Simulation summary

* CoPt3Cu2 (space group Pmm2): DFT-r2SCAN a 2.696 Å, b lattice parameter 3.760 Å, cell length c 8.064 Å
* CsPdTe (space group C2/m): DFT-r2SCAN a 14.35 Å, b lattice parameter 4.677 Å, cell length c 6.881 Å, ρ 5.515 g/cc, average nearest-neighbor distance 2.900 Å, angle between the a and c axes of the conventional cell 106.9 °
* AgIBr2 (space group C2/m), Hg substituting for Ag, 1 in 8: DFT-r2SCAN a 7.497 Å, b lattice parameter 4.278 Å, cell length c 8.054 Å, avg. dopant–NN distance (6 neighbors) 2.972 Å, volume change per atom 1.136 %
* Rh5Ge3, (100) thin film, thickness ≈ 14 Å: DFT-PBEsol a 3.979 Å, b lattice parameter 10.32 Å, average nearest-neighbor distance 2.436 Å, out-of-plane distance between the outermost atoms 12.23 Å
* YbFe2Ge2 (space group I4/mmm): DFT-PBEsol a 3.857 Å, cell length c 10.37 Å, ρ 9.255 g/cc, average nearest-neighbor distance 2.468 Å, shortest interatomic distance d_min 2.331 Å; vs expt.: a = 3.936, c = 10.455 Å (powder XRD)
* Sn2Ge5 (space group P-1), P substitutional on Ge (P_Ge) (site 2 of 5), sublattice concentration 1/20: DFT-r2SCAN a 4.212 Å, b lattice parameter 5.905 Å, cell length c 15.14 Å, avg. dopant–NN distance (4 neighbors) 2.449 Å, volume change per atom 0.012 %
* VNi3Se4 (space group P-43m): DFT-r2SCAN a 5.399 Å
* Al2GeS (space group I-42d), P substitutional on Ge (P_Ge), sublattice concentration 1/8: DFT-r2SCAN a 5.561 Å, cell length c 11.14 Å, avg. dopant–NN distance (4 neighbors) 2.374 Å, volume change per atom -1.329 %
* TlSe-type InGaTe2 (space group I4/mcm), Sn substituting for Te, 1 in 16: DFT-r2SCAN a 8.417 Å, cell length c 6.850 Å, avg. dopant–NN distance (2 neighbors) 2.726 Å, volume change per atom -2.063 %
* CaAg5F8 (space group I-4), Au substitutional on Ag (Au_Ag) (4-fold site), sublattice concentration 1/10: DFT-PBEsol a 7.034 Å, cell length c 8.002 Å, avg. dopant–NN distance (4 neighbors) 2.030 Å, volume change per atom 0.715 %
* Cs4AuHCl2 (space group P2/m), I substituting for Cl (site 1 of 2), 1 in 8: DFT-HSE06 a 8.704 Å, b lattice parameter 4.992 Å, cell length c 8.670 Å, avg. dopant–NN distance (6 neighbors) 3.822 Å, volume change per atom 1.747 %
* BaSr2Zn (space group P4/mmm): DFT-r2SCAN a 4.020 Å, cell length c 10.87 Å, ρ 3.574 g/cc, average nearest-neighbor distance 3.548 Å, shortest interatomic distance d_min 3.391 Å